PBEsol+U predicts that GeSi3O8 [P2/m] has a calculated smallest direct gap of 3.674 eV.
GGA-PBEsol predicts that iron nickel oxide (FeNi2O3) [P-3m1, No. 164] has a density of states within about 0.2 eV of the Fermi level of 0.886 states/eV per atom, a spin polarisation near the Fermi level of -63.59 % and a largest spin moment on one atom of 3.693 μB.
MS2 gives diamond cubic Si [Fd-3m] a volume of 20.1 Å³ per atom. Experimentally, it has a volume of 20.02 Å³/atom (diffraction).
r2SCAN meta-GGA gives CrSbI [P-6m2, No. 187] a net moment of 1.12 μB per atom.
GGA-PBE gives hafnium zirconium niobium oxide (HfZr2NbO8) [Pmm2, No. 25] ((001) plane strained biaxially by +3.6%) (remark: doubtful: the average over energy may be far from the value at the Fermi level itself, and can even change the other way) a density of states within about 0.4 eV of the Fermi level of 0.251 states/eV per atom.
PET-OMAD-S+D3(BJ) (machine-learned potential) gives ZrSi3C4 [R3m, No. 160] a volume of 11.5 Å³ per atom.
GGA-PBEsol predicts that AlGaPAs [Pmm2, No. 25] (uniaxial [010] strain of -2.4%) (remark: doubtful) has a static permittivity of 12.4.
GGA-PBE gives Ti4VCN4 [R3m] (-0.75% biaxial strain in the (0001) plane) a lattice constant a of 2.977 Å, a lattice constant c of 36.85 Å, a density of 5.466 g/cm³, a mean distance to the nearest neighbour of 2.104 Å, a shortest distance from N to its first shell of neighbours of 2.081 Å and a longest distance from N to its first shell of neighbours of 2.141 Å.